Simulation summary

Fe$_2$BC [Amm2, No. 38] by DFT (PBEsol) -> magnetization M 0.5 μB per atom
alpha-WP$_2$, +1.8% shear deformation between [100] and [010] by DFT (PBEsol) -> λ$_e$-ph 0.331, mean free path of electrons at 300 K 6.247 nm
La3SnP4 [Pm-3m] by PET-OMAD-S (machine-learned potential) -> volume 26 Å3/atom
Hf$_3$S$_3$Se$_2$Te [P3m1, No. 156], (0001) biaxial strain, ε = +0.75% by rev-vdW-DF2 -> volume 25 Å3/atom
MnAlSn [Pnma], +0.8% biaxial strain in the (001) plane by HSE06 hybrid DFT -> lattice parameter along the a axis 6.562 Å, length of lattice vector b 3.255 Å, lattice parameter c 8.544 Å, crystal density 7.303 g cm⁻³, average nearest-neighbour interatomic distance 2.603 Å, shortest Mn–neighbor distance in the first coordination shell 2.582 Å
NbVN2 [P3m1] by HISS+SOC -> density of states within about 0.2 eV of the Fermi energy 0.157 states/eV per atom, mean carrier speed at the Fermi energy 5.629 10⁵ m/s
rubidium sodium niobium oxide (RbNaNb$_2$O$_6$) [Pm, No. 6], same cell size and shape as KNaNb$_2$O$_6$ by DFT-LDA -> theoretical E$_g$ 1.8 eV
4H-SiC, (10$\bar{1}$0) biaxial strain, ε = +3% by PBEsol on HSE06 bands with spin–orbit coupling -> isotropic average of the electron mobility at T = 300 K 1174 cm2/V·s, electron mobility at 300 K averaged over directions in the strained plane 1456 cm2/V·s, 300 K electron mobility, perpendicular to the plane of strain 609.2 cm2/V·s, μ$_h$ (300 K, directional average) 405.9 cm2/V·s, hole mobility at 300 K averaged over directions in the strained plane 198.8 cm2/V·s, 300 K hole mobility in the direction normal to the strained plane 820.3 cm2/V·s; vs observed: SiC (4H, P63mc): hole mobility = 0.012 m²/(V s) (300 K, undoped); unstrained SiC (4-layer polytype, P63mc): electron mobility = 900 cm²/(V s) (300 K, handbook's upper value for pure samples)
magnesium copper aluminum selenide (Mg$_2$CuAlSe$_4$) [I$\bar{4}$2m, No. 121], (100) biaxial strain, ε = -3% by r2SCAN+D4+SOC -> total energy per atom referenced to zero strain 8.765 meV atom⁻¹, mean in-plane stress σ$_∥$ (positive = tensile) -2.025 GPa
yttrium indium oxide (YIn$_5$O$_9$) [Cm, No. 8] by WC (remark: doubtful: it includes the strain energy of another functional's geometry) -> ΔE$_f$ -2.0 eV atom⁻¹
intermetallic Sc$_2$RuIn [P4/mmm, No. 123], under an applied pressure of 1.5 GPa by r2SCAN meta-GGA -> lowest optical phonon frequency at Γ (imaginary shown as negative) 113.5 cm-1
lead tin zinc selenide (Pb$_2$SnZnSe$_4$) [Pm, No. 6] by r2SCAN meta-GGA -> volume 31 Å3/atom
Ta2Si [P-3m1] by r2SCAN meta-GGA -> lattice parameter along the a axis 3.336 Å, lattice parameter c 5.449 Å, crystal density 12.33 g cm⁻³, average nearest-neighbour interatomic distance 2.545 Å, mean Si–neighbor distance (6 nearest neighbors) 2.545 Å; vs observed: Ta2Si (tetragonal, I4/mcm): density = 13.54 g/cm³ (X-ray density)
PbSi$_3$C$_3$Sn [Pm, No. 6], (001) biaxial strain, ε = +2% by DFT (PBEsol) (remark: without LO-TO splitting) -> highest-frequency Γ mode without LO–TO splitting 817 cm-1
SrBaAsI [R3m, No. 160], (11$\bar{2}$0) biaxial strain, ε = -1.6% by DFT (PBEsol) -> lowest optical phonon frequency at Γ (imaginary shown as negative) 59.96 cm-1
GeSi$_4$ [Imma, No. 74] by HSE06 hybrid DFT -> theoretical E$_g$ 1.1 eV; vs observed: Si0.8Ge0.2 (alloy, amorphous): optical gap = 1.62 eV (film, hydrogenated (a-Si1-xGex:H), glow discharge)